Calculated properties

Calculations on SnTh2N2 (001) (I4/mmm) with r²SCAN yield an E_surf of 0.9 J m-2.
Calculations on the Si_{i} defect in Zn2HgO3 (Fdd2) with r²SCAN (remark: with the framework broken) yield an E_bind (single Si interstitial) of 3.45 eV.
Calculations on MgY2Se4 spinel with r²SCAN yield an incompressibility of 56 GPa.
Calculations on antiperovskite AlLa3N (Pm-3m) with r²SCAN yield a net magnetic moment μ of 0.0 μB/atom.
With r²SCAN, we obtain for Co4Fe5 (110) (I4/mmm) an E_vac − EF of 4.9 eV.
With r2SCAN+rVV10, we obtain for LaLiSb (P4/nmm) a modulus of rigidity of 29 GPa and a modulus of elasticity of 72 GPa.
Calculations on CdMg3Se4 (P-43m) with r2SCAN+rVV10 yield an atomic volume of 27 A^3/atom.
With r²SCAN, we obtain for the (101) surface of tetragonal Mn2B (I4/mcm) an E_vac − EF of 4.1 eV.
With r2SCANh, we obtain for Zn7Mg40PbN32 (Cm) (spin polarisation off) an E_f of -0.7 eV/atom.
Calculations on Pd8Fe (411) (I4/mmm) with r²SCAN yield an E_surf of 1.7 J m-2.
Calculations on ZnCd3Se4 (P-43m) with HSE06 yield a calculated minimum direct energy gap of 1.70 eV.
Calculations on Cd5Ag5Mg2 (C2/m) with r²SCAN yield an E_f of -0.1 eV/atom.
Calculations on Sc18Mo2O36S (0001) (P-3) with r²SCAN yield an E_surf of 0.8 J m-2.
With r²SCAN, we obtain for the Va_{N}^{×} defect in Ga2V3N (P4132) a net moment change per monovacancy (ΔM_vac) of 0.00 μB.
Experiment gives LuP3O9 (R-3) a volume of 14.67 Å³/atom (100 K, diffraction). Calculations on LuP3O9 (Cc) with r²SCAN yield an atomic volume of 14 A^3/atom.
With r²SCAN, we obtain for PtOs3 (I4/mmm) a net magnetic moment μ of 0.0 μB/atom.
Calculations on cubic TiC (100) with r²SCAN yield an adsorption energy of CO calculated with the r²SCAN functional of -1.41 eV.
With r²SCAN, we obtain for the (100) surface of Sr3In2P4 (Pnnm) (remark: may be polar) an E_surf of 0.8 J m-2.
Calculations on TaLaCa2O6 (Pc) with r²SCAN yield an E_f of -3.4 eV/atom.
Calculations on SnMnAg2Te4 (I-42m) with r²SCAN yield a D_calc of 5.66 g/cm3, a signed distance to the hull of all other phases (positive above) of 7 meV/atom and a cohesive energy of 2.93 eV/atom.
Calculations on weberite-type Cd2Sb2O7 with r²SCAN yield a modulus of rigidity of 87 GPa and a modulus of elasticity of 223 GPa.
Calculations on ZnC4N2H14Br4 (P21/c) with r2SCAN+D4 yield an E_f of -0.4 eV/atom.
With r²SCAN, we obtain for Na6Sr18CdRu5O36 (P-3) an atomic volume of 14 A^3/atom.
With r²SCAN, we obtain for AlFe2Sm (001) (Pmma) a r2SCAN molecular adsorption energy of N2 of -1.25 eV.